- monoclinic Cs4BSe2I3 [P2/m, #10]: r2SCAN volume per atom 45.3 A^3/atom
- Ra2YTaO6 [Fm-3m]: r2SCANh volume per atom 15.5 A^3/atom
- orthorhombic CuPd2Te2 [Cmcm, #63], no spin: r2SCAN volume per atom 19.5 A^3/atom
- tetragonal Li3SbSe4 [P-42m, #111]: HSE06 volume per atom 26.9 A^3/atom
- YOCl [R-3m]: optB86b-vdW volume per atom 19.1 A^3/atom [experimental value: YOCl (P4/nmm): volume = 16.75 Å³/atom (diffraction)]
- cubic Sr2GeTcO6 [Fm-3m, #225]: r2SCAN volume per atom 11.8 A^3/atom
- tetragonal CsBrF4 [P4/mmm, #123]: HSE06 volume per atom 24.9 A^3/atom
- orthorhombic LuRuO4 [P2_12_12, #18]: r2SCAN volume per atom 12.0 A^3/atom
- orthorhombic V5W2Os [Amm2, #38]: r2SCAN volume per atom 14.2 A^3/atom
- rhombohedral Lu2Co3Al [R-3m, #166]: r2SCAN volume per atom 15.7 A^3/atom
- monoclinic NO [P2_1/m, #11]: r2SCAN+D4 volume per atom 14.6 A^3/atom
- monoclinic Au2ReCl6 [P2_1/m, #11]: r2SCAN+rVV10 volume per atom 26.0 A^3/atom
- rhombohedral RbIrO2 [R-3m, #166]: r2SCAN volume per atom 13.8 A^3/atom
- AlPaMoO7 [R3m]: r2SCAN volume per atom 22.4 A^3/atom
- tetragonal NaYW2O8 [I-4, #82]: r2SCAN volume per atom 12.6 A^3/atom
- Zr2BI2 [P-3m1]: r2SCAN+rVV10 volume per atom 24.1 A^3/atom
- hexagonal KCo4O8 [P6_3/mmc, #194]: r2SCAN volume per atom 13.3 A^3/atom
- cubic AgMnF3 [Pm-3m, #221]: r2SCAN+U volume per atom 14.0 A^3/atom
- Bi2SnTe4 [R-3m]: r2SCAN+rVV10 volume per atom 34.1 A^3/atom
- monoclinic Na2NiCoO4 [P2/m, #10]: r2SCAN volume per atom 9.5 A^3/atom
- MgIrPdGa [F-43m]: PBE volume per atom 14.8 A^3/atom
- tetragonal GdScGe [I4/mmm, #139]: PBE volume per atom 23.8 A^3/atom
- BaPb2TeO6 [C2/m]: r2SCANh volume per atom 16.3 A^3/atom
- tetragonal TlSnSbO6 [P-42_1m, #113]: r2SCAN+rVV10 volume per atom 12.6 A^3/atom